{"compound": "(11-20)-oriented InGaNAs surface", "space_group": "P3m1, #156", "system": "d_slab = 5.4 Å", "method": "r2SCAN+D3(BJ)", "theoretical smallest direct gap [eV]": 0.893}
{"compound": "KPt2Se3", "space_group": "R-3m, #166", "method": "DFT-HSE06", "theoretical band gap [eV]": 1.59}
{"compound": "(001)-oriented B1 sodium bromide surface", "system": "d_slab = 8.9 Å", "method": "PBE+D3", "ionization energy [eV]": 6.36}
{"compound": "(001)-oriented NaHg surface", "space_group": "Cmcm, #63", "system": "d_slab = 8.0 Å", "method": "DFT-r2SCAN", "density of states within about 0.2 eV of the Fermi level [states/eV per atom]": 0.386}
{"compound": "(10-10)-oriented NiAs-type chromium antimonide surface", "system": "d_slab = 10.3 Å", "method": "r2SCAN+rVV10", "theoretical band gap [eV]": 0.00, "experiment": "bulk CrSb (P63/mmc): band gap = 0 eV (metallic, no gap)"}
{"compound": "(100)-oriented FeCoNi surface", "space_group": "Imm2, #44", "system": "d_slab = 6.2 Å", "method": "DFT-PBE", "magnetic moment [μB per atom]": 1.74}
{"compound": "SrBiS2F", "system": "neutral fluorine vacancy (V_F) in a sheet, 20-atom supercell, referenced to the pure elements", "method": "PET-MAD-S 1.6+D3(BJ) (machine-learned potential)", "formation energy [eV]": 5.35}
{"compound": "tetragonal yttrium orthophosphate", "method": "DFT (LDA)", "remark": "doubtful: it includes the strain energy of another functional's geometry", "formation energy [eV per atom]": -3.38}
{"compound": "In4Ga4As4BiSb3", "space_group": "R3m, #160", "method": "DFT-PBEsol", "bulk modulus [GPa]": 52}
{"compound": "HfWN2", "space_group": "P3", "system": "neutral W vacancy (site 3 of 3), 36-atom cell", "method": "DFT-r2SCAN", "density of states within about 0.4 eV of the Fermi level [states/eV per atom]": 0.213}
{"compound": "Sc2InN3", "space_group": "P-3m1, #164", "method": "DFT-PBE", "theoretical band gap [eV]": 1.02}
{"compound": "(010)-oriented BeCd4Se2Te3 surface", "space_group": "Cm, #8", "system": "d_slab = 4.3 Å", "method": "LAK", "ionization energy [eV]": 5.82}